Simulation summary

intermetallic PtNi$_7$ (space group Fm$\bar{3}$m) by HSE (remark: doubtful) → cell volume per atom 12 Å³/atom
SnPtS$_3$Se (space group Cm) by optB86b-vdW (remark: doubtful: it includes the strain energy of another functional's geometry) → formation energy from the elements -0.5 eV atom⁻¹
MgTe (space group Fm-3m), +3% biaxial strain in the (111) plane by GGA-PBEsol → cell volume per atom 27 Å³/atom; vs observed: unstrained MgTe (P63mc): volume 33.00 Å³/atom (diffraction)
stannite Ag$_2$ZnSnTe$_4$ by r²SCAN → a-axis lattice constant 6.273 Å, c lattice constant 13.09 Å, ρ$_{calc}$ 5.869 g cm⁻³, average nearest-neighbour interatomic distance 2.718 Å
LaInSi (space group P63/mmc) by HSE → cell volume per atom 25 Å³/atom
magnesium vanadium oxide (Mg$_4$VO$_5$) (space group I4/m) by TASK (remark: not the ground state; doubtful) → average electron effective mass 1.14 mₑ
intermetallic WNi$_2$ (space group Immm), -1% biaxial strain in the (001) plane by r²SCAN (remark: without LO-TO splitting) → highest optical phonon frequency at Γ 278 cm-1
cesium lithium indium fluoride (Cs$_2$LiInF$_6$) (space group P$\bar{3}$m1) by DFT-LDA → average electron effective mass 0.55 mₑ
intermetallic TiRh$_2$Zn (space group Fm$\bar{3}$m) by DFT-LDA → density of states N(E) averaged over approximately E$_F$ ± 0.2 eV 0.168 states/eV per atom, ⟨v$_F$⟩ 4.422 10⁵ m/s
lead tin sulfide (Pb$_2$SnS$_3$) (space group Imm2) by GGA-PBEsol → lowest ω$_{opt}$(Γ) (< 0 if imaginary) 38.74 cm-1
strontium magnesium titanium oxide (SrMg$_2$Ti$_2$O$_7$) (space group Imm2), at 4 GPa by GW (G0W0 from PBE) → calculated lowest direct band-gap energy E$_{dir}$ 4.738 eV
sodium zirconium fluoride (Na$_2$ZrF$_6$) (space group P$\bar{6}$2m) by r²SCAN+D3(BJ)-ATM (remark: without LO-TO splitting) → highest optical phonon frequency at Γ 514 cm-1